Task: estimate the DFT-PBEsol result for Mg4NiPtS8 in C2/m (-1.6% uniaxial strain along [100]) (remark: doubtful: the average over energy may be far from the value at the Fermi level itself, and can even change the other way).
Answer: N(E) within ~0.4 eV of E_F 0.382 states/eV per atom

Task: estimate the r2SCAN+rVV10 result for C4H12F4O2S2Pb2 in P-1, triclinic (at 4.5 GPa).
Answer: effective mass of electrons 1.56 mₑ

Q: What does MGGAC give for C36H30S6 in P-1?
A: The computed band gap is 1.49 eV.

Task: estimate the PET-OMat-S (machine-learned potential) result for UMo6S8 in R-3, rhombohedral.
Answer: volume per atom 18.0 A^3/atom

Q: What does MEAM (force field) give for CoCu2 in P-3m1, trigonal (+1.5% biaxial strain parallel to (0001))?
A: The energy difference ΔE with respect to the unstrained lattice is 4.424 meV/atom and the average in-plane stress (σ_xx + σ_yy)/2 (tensile > 0) is 3.905 GPa.

Task: estimate the HSE12s result for VPt4 in C2/m (on the lattice of VAu4).
Answer: N(E) within ~0.4 eV of E_F 0.920 states/eV per atom

Q: What does evGW0@r2SCAN give for ZrPtS4 in P2/m, monoclinic (uniaxial [001] strain of +1%)?
A: The computed band gap is 1.74 eV.

Q: What does HSE12 give for ZrCu4Zn in F-43m?
A: The volume per atom is 13.9 A^3/atom.

Q: What does DFT-HSE06 give for WRhPd6 in P4/mmm?
A: The computed band gap is 0.00 eV.

Q: What does DFT-PBEsol give for Ge4SeSTe2 in I-4, tetragonal?
A: The N(E) within ~0.2 eV of E_F is 0.378 states/eV per atom.

Q: What does PET-OMat-S (machine-learned potential) give for BaMnAlIn2 in P4/mmm?
A: The minimum optical phonon frequency ω_min at the Γ point (imaginary modes negative) is 66.46 cm^-1.

Q: What does DFT (LDA) give for NbCu7 in Fm-3m, cubic (remark: doubtful: it includes the strain energy of another functional's geometry)?
A: The formation enthalpy is 0.26 eV/atom.

Task: estimate the HISS result for La4PS7 in P-4m2, tetragonal.
Answer: N(E) within ~0.4 eV of E_F 0.135 states/eV per atom

Q: What does GW (G0W0@r2SCAN) give for YCu2BiO2Se2 in Cmm2, orthorhombic (at 10 GPa)?
A: The computed lowest direct band-gap energy E_dir is 2.263 eV.

Task: estimate the DFT-PBEsol result for Co5RuAl6 in Cmmm, orthorhombic.
Answer: minimum optical phonon frequency ω_min at the Γ point (imaginary modes negative) 155.6 cm^-1

Task: estimate the DFT-r2SCAN result for Co5Ga4Al in P4/mmm (+1.5% uniaxial strain along [110]).
Answer: energy difference ΔE with respect to the unstrained lattice 2.281 meV/atom and uniaxial tensile stress (negative in compression) 4.066 GPa

Q: What does PET-OMat-S (machine-learned potential) give for BaCaHgP2 in Cmc21, orthorhombic?
A: The minimum optical phonon frequency ω_min at the Γ point (imaginary modes negative) is 49.02 cm^-1.

Task: estimate the PET-MAD-S 1.6 (machine-learned potential) result for ordered Ga0.5Al0.5Se in I4/mcm, tetragonal (+1% biaxial strain parallel to (001)).
Answer: volume per atom 24.4 A^3/atom

Q: What does AM05 give for hexagonal hafnium diboride (uniaxial [0001] strain of +3%) (remark: without LO-TO splitting)?
A: The highest Γ-point phonon frequency is 860 cm^-1.

Task: estimate the DFT (LDA) result for Ga6Al2Se5S3 in P3m1, trigonal (at 4 GPa).
Answer: computed lowest direct band-gap energy E_dir 1.409 eV

Q: What does B3LYP give for Cu3TaS3Te in R3m, rhombohedral (uniaxial [1-100] strain of -2%)?
A: The computed lowest direct band-gap energy E_dir is 3.483 eV.

Q: What does DFT-PBEsol give for HfZrTi2Pd4Cu4Zn4 in I-42m, tetragonal?
A: The volume per atom is 14.5 A^3/atom.

Task: estimate the DFT-PBEsol result for K3BiAs6Se12 in P-3 (+2% uniaxial strain along [1-100]).
Answer: computed band gap 1.29 eV

Q: What does r2SCAN+rVV10 give for NbSn4S8Se2 in P3m1, trigonal?
A: The volume per atom is 22.9 A^3/atom.

Q: What does PET-OMat-S+D3(BJ) (machine-learned potential) give for SiO2 in P6222 (+1.6% uniaxial strain along [0001], other dimensions held)?
A: The energy difference ΔE with respect to the unstrained lattice is 2.232 meV/atom and the uniaxial tensile stress (negative in compression) is 3.180 GPa.

Task: estimate the MS0 result for Sr4SnGeO8 in Cmmm.
Answer: computed band gap 3.35 eV

Task: estimate the DFT-r2SCAN result for TiCoNi4Al8 in P2/m.
Answer: crystal density 4.864 g/cc, mean distance to the closest neighbouring atom 2.434 Å, cell parameter a 7.027 Å, unit-cell edge length b 4.054 Å, c-axis lattice parameter 7.136 Å and angle between the a and c axes of the conventional cell 110.6 °

Task: estimate the DFT-PBEsol result for Li10SiP2S12 in P42mc.
Answer: directionally averaged hole effective mass (harmonic mean) 2.125 mₑ

Q: What does PET-OMat-S (machine-learned potential) give for Zr4Pt7Ge6 in Im-3m, cubic (remark: without LO-TO splitting)?
A: The highest Γ-point phonon frequency is 228 cm^-1.

Q: What does PBEsol+DMFT give for Fe3SnSe2 in P63/mmc, hexagonal?
A: The largest long-lived d-shell local moment in the paramagnetic state is 2.561 μB and the largest instantaneous d-shell moment m_inst is 2.771 μB.

Task: estimate the DFT-r2SCAN result for cubic antiperovskite Ca3GeO in Pm-3m.
Answer: computed lowest direct band-gap energy E_dir 0.238 eV
When Ca3GeO (Imma) is measured, the band gap is 0.8 eV (powder, diffuse reflectance).

Q: What does DFT-r2SCAN give for Sc3Au2Zn in P4/mmm?
A: The computed band gap is 0.00 eV.